Simulation summary

formula & space group & experiment & method & result \\
\hline
SrCoO2 & Pca21 & - & r2SCAN & formation energy -2.02 eV per atom \\
Rh2RuTe6 & Pnnm & - & r2SCAN+rVV10 & volume per atom 23.5 Å3/atom \\
MnVO4 & P21 & - & r2SCAN+U & calculated smallest valence-to-conduction band separation at the same k-point 0.90 eV \\
orthorhombic SiS2 & Ibam & volume = 24.96 Å³/atom (diffraction) & r2SCAN & volume per atom 26.6 Å3/atom \\
Ca(BrO3)2 & P-3 & - & r2SCAN+rVV10 & volume per atom 15.5 Å3/atom \\
ordered Sn0.5Ge0.5Se & Pmc21 & - & HSE06, with r2SCAN's spin-orbit correction & calculated cell absorber Eg 1.01 eV \\
BiMoSbSe5 & P3 & - & r2SCAN+rVV10 & calculated VBM–CBM gap 0.70 eV \\
TiSnO2 & P2/m & - & r2SCAN+U+rVV10 & theoretical density 5.59 g/cc; decomposition energy (negative if stable) 52 meV/atom; D(EF) 0.16 per eV per atom \\